When Ag2TaAsO6 (P-1, triclinic) is calculated with HSE06+BSE, the binding energy Eb of the lowest-energy direct exciton is 0.601 eV and the real part of the complex refractive index at 589 nm with excitonic effects is 2.049.
When KBa2BiO5 (Immm) (-3% biaxial strain in the (010) plane) is calculated with PBEsol (remark: without LO-TO splitting), the maximum zone-center phonon frequency (no LO-TO splitting) is 652 cm⁻¹.
When HfTaAg (P4/nmm, tetragonal) is calculated with PBEsol, the bulk resistivity at room temperature is 25.2 uOhm cm.
When B3 ZnO (+4.5% [001] uniaxial strain) is calculated with r2SCAN, the Tr(κL)/3 at room temperature is 52.96 W/m-K, the lattice thermal conductivity κ⊥ (normal to c) at room temperature is 52.29 W/m-K, the c-axis κ_lat at room temperature is 54.31 W/m-K and the average κL at room temperature (isotopically pure) is 59.19 W/m-K. In the lab, unstrained ZnO (P63mc) shows a thermal conductivity of 60 W/(m K) (ceramic, 298 K, 0.5% porosity) and a thermal conductivity of 55 W/(m K) (along c, 295 K, time-domain thermoreflectance). In the lab, unstrained ZnO (wurtzite, P63mc) shows a thermal conductivity of 60 W/(m K) (in the basal plane).
When YLuV2O8 (I-4m2, tetragonal) is calculated with HSE06, the lowest optical phonon frequency at Γ (imaginary shown as negative) is 106.5 cm⁻¹.
We ran WC on Cs2ZrCl6 (P-3m1, trigonal) (remark: doubtful: it includes the strain energy of another functional's geometry) and found that its enthalpy of formation is -2.07 eV/atom. In experiments on Cs2ZrCl6 (Fm-3m), the formation enthalpy is -1992 kJ/mol, or -2.294 eV/atom (298 K).
When LaIr3Pt2 (P6/mmm, hexagonal) is calculated with r2SCAN, the c-axis resistivity scaling figure of merit (ρ0λ) is 9.790 10⁻¹⁶ Ω m².
We ran r2SCAN+rVV10 on Fe6GaGe (P4/mmm) and found that its enthalpy of formation is -0.12 eV/atom.
We ran SOGGA on InGa4AlSb6 (P3m1) and found that its compression modulus is 51 GPa.
When Mg2Cd2TeS3 (Pm, monoclinic) is calculated with HSE06, the directionally averaged hole effective mass (harmonic mean) is 0.392 m₀.
When BeZn2STe2 (P63mc, hexagonal) is calculated with PBEsol, the compression modulus is 60 GPa.
When Ba2SrMn2O8 (R-3m, rhombohedral) is calculated with PBEsol, the compression modulus is 82 GPa.